| compound | symmetry | functional | result | measured |
|---|---|---|---|---|
| barium calcium silicide BaCaSi | Pnma, orthorhombic | HSE06 hybrid DFT | calculated smallest direct gap 0.64 eV; calculated band-gap energy (incl. SOC) 0.64 eV | - |
| strontium tin phosphide Sr5Sn2P6 | Pbam, orthorhombic | HSE06 hybrid DFT | calculated smallest direct gap 1.04 eV; calculated band-gap energy (incl. SOC) 1.01 eV; density ρ 4.07 g/cm3; energy above the lowest-energy combination of other phases 2 meV per atom | - |
| yttrium molybdenum oxide Y2MoO5 | Pnma, orthorhombic | HSE06 hybrid DFT | calculated smallest direct gap 2.83 eV | - |
| Bi16SiO19(SO3)7 | P1, triclinic | HSE06 hybrid DFT | calculated smallest direct gap 3.71 eV; calculated band-gap energy (incl. SOC) 3.01 eV; density ρ 7.51 g/cm3; energy above the lowest-energy combination of other phases 83 meV per atom | - |
| rubidium molybdenum chloride Rb3Mo2Cl9 | P63/mmc, hexagonal | r2SCAN+U+rVV10 | calculated smallest direct gap 3.56 eV; calculated band-gap energy (incl. SOC) 3.54 eV | - |
| lithium hexafluoroplatinate(IV) (Li2PtF6) | P42/mnm, tetragonal | HSE06 hybrid DFT | calculated smallest direct gap 4.86 eV; calculated band-gap energy (incl. SOC) 4.67 eV | - |
| Mg2HgCdS4 | I-42m | HSE06 hybrid DFT | calculated smallest direct gap 2.62 eV; calculated band-gap energy (incl. SOC) 2.60 eV | - |
| barium lead titanium oxide BaPbTi2O6 | I4mm, tetragonal | HSE06 hybrid DFT | calculated smallest direct gap 3.64 eV; calculated band-gap energy (incl. SOC) 3.22 eV | - |
| calcium silver oxide CaAg2O4 | I41/a, tetragonal | HSE06 hybrid DFT | calculated smallest direct gap 2.70 eV; calculated band-gap energy (incl. SOC) 2.59 eV; density ρ 5.98 g/cm3; energy above the lowest-energy combination of other phases 64 meV per atom | - |
| cadmium pyrosulfate (CdS2O7) | P21/c, monoclinic | HSE06 hybrid DFT | calculated smallest direct gap 6.34 eV | - |
| sodium platinum selenide Na2PtSe2 | Cmc21, orthorhombic | HSE06+D3 | calculated smallest direct gap 2.47 eV; calculated band-gap energy (incl. SOC) 1.84 eV; density ρ 6.38 g/cm3; energy above the lowest-energy combination of other phases -47 meV per atom | - |
| Sn3SiO8 | P3221, trigonal | HSE06 hybrid DFT | calculated smallest direct gap 3.90 eV | - |
| magnesium indium sulfide Mg3In2S6 | P-3m1, trigonal | HSE06 hybrid DFT | calculated smallest direct gap 2.24 eV; calculated band-gap energy (incl. SOC) 2.21 eV | - |
| Sr2ZnSi2O7 | P-421m | r2SCAN meta-GGA | calculated smallest direct gap 4.93 eV | - |
| Ca2ZrSi4O12 | P21/m, monoclinic | HSE06 hybrid DFT | calculated smallest direct gap 6.95 eV; calculated band-gap energy (incl. SOC) 6.74 eV | - |
| tetrapotassium cadmium hexachloride (K4CdCl6) | R-3c, rhombohedral | HSE06 hybrid DFT | calculated smallest direct gap 5.66 eV | - |
| chalcopyrite silver aluminum ditelluride | - | HSE06 hybrid DFT | calculated smallest direct gap 2.09 eV; density ρ 5.26 g/cm3; energy above the lowest-energy combination of other phases -68 meV per atom | band gap = 2.27 eV (300 K, room-temperature measurement quoted from Tell et al.) |
| sodium monoxide (Na2O) | Fm-3m, cubic | HSE06 hybrid DFT | calculated smallest direct gap 3.47 eV; density ρ 2.46 g/cm3; energy above the lowest-energy combination of other phases -344 meV per atom | density = 2.39 g/cm³ (fluorite, X-ray) |
| half-Heusler niobium iron antimonide | - | HSE06 hybrid DFT | calculated smallest direct gap 2.13 eV; calculated band-gap energy (incl. SOC) 1.25 eV | band gap = 0.41 eV (room-temperature FTIR reflectance) |
| calcium lead telluride CaPbTe2 | P4/mmm, tetragonal | HSE06 hybrid DFT | calculated smallest direct gap 1.39 eV | - |
| Ruddlesden-Popper SrLa2Al2O7 | I4/mmm, tetragonal | HSE06 hybrid DFT | calculated smallest direct gap 4.68 eV | - |
| KTlS3 | Cmc21 | HSE06 hybrid DFT | calculated smallest direct gap 1.72 eV; calculated band-gap energy (incl. SOC) 1.44 eV | - |
| potassium gallium telluride KGaTe2 | I-42d, tetragonal | HSE06 hybrid DFT | calculated smallest direct gap 2.13 eV; calculated band-gap energy (incl. SOC) 1.99 eV | - |
| caesium metaphosphate (CsPO3) | P21/c, monoclinic | HSE06 hybrid DFT | calculated smallest direct gap 7.32 eV; calculated band-gap energy (incl. SOC) 7.30 eV | - |
| Cd2Si2As3P | C2, monoclinic | HSE06 hybrid DFT | calculated smallest direct gap 1.73 eV; calculated band-gap energy (incl. SOC) 1.69 eV; density ρ 4.79 g/cm3; energy above the lowest-energy combination of other phases 3 meV per atom | - |
| CsPbPS4 | Pnma, orthorhombic | HSE06 hybrid DFT | calculated smallest direct gap 3.41 eV; calculated band-gap energy (incl. SOC) 3.04 eV | - |
| Lu2O3 | Ia-3 | HSE06 hybrid DFT | calculated smallest direct gap 5.39 eV | band gap = 5.5 eV |
| Lu2NiMnO6 | P21/c | r2SCAN+U+rVV10 | calculated smallest direct gap 2.36 eV; calculated band-gap energy (incl. SOC) 2.16 eV | band gap = 1.56 eV (UV-visible absorption) |
| tribarium tungstate (Ba3WO6) | Fm-3m, cubic | HSE06 hybrid DFT | calculated smallest direct gap 4.13 eV | - |
| Cd3O2S | Cc | HSE06 hybrid DFT | calculated smallest direct gap 1.14 eV | - |
| sodium aluminum selenide NaAlSe2 | I-42d, tetragonal | HSE06 hybrid DFT | calculated smallest direct gap 3.68 eV; calculated band-gap energy (incl. SOC) 3.62 eV | - |
| barium mercury oxide BaHgO2 | R-3m, rhombohedral | HSE06 hybrid DFT | calculated smallest direct gap 3.99 eV | - |